DFT results

1. tetragonal Na₆AsPS₈ in P-4, no. 81: PET-OMat-S+D3(BJ) (machine-learned potential) volume 20.6 Å³ per atom
2. PtCuAl4 in P4/mmm, Ag substituting for Cu, 1 in 4: GGA-PBE (remark: doubtful: it includes the strain energy of another functional's geometry) substitution energy 0.44 eV
3. monoclinic Al₈As₇Sb in C2, no. 5, neutral Al-on-As antisite defect (site 1 of 4), 32-atom supercell: GGA-PBEsol computed widest gap near the Fermi level 0.319 eV, computed gap between filled and empty levels 0.000 eV
4. CaZn2P2 in P-3m1: PET-OMAD-S (machine-learned potential) volume 18.5 Å³ per atom; vs experimental value: volume = 19.31 Å³/atom (diffraction)
5. trigonal WMo₃N₄ in P-3m1, no. 164, neutral vacant W site, 32-atom supercell: r²SCAN (remark: doubtful: the average over energy may be far from the value at the Fermi level itself, and can even change the other way) density of states within about 0.4 eV of the Fermi level 0.374 states/eV per atom
6. GeSb2Se2Te2 in R3m, sheet, 1 layer: TPSS (remark: doubtful) ionization energy 4.65 eV
7. trigonal Te in P3121, (0001) surface, 6.0 Å film: HSEsol ionization energy 5.98 eV; vs experimental value: Te (P3121): ionisation energy = 4.9 eV (photoemission threshold)
8. Pb2O3 in P21/c, (010) surface, 5.8 Å film: r²SCAN electron affinity 4.42 eV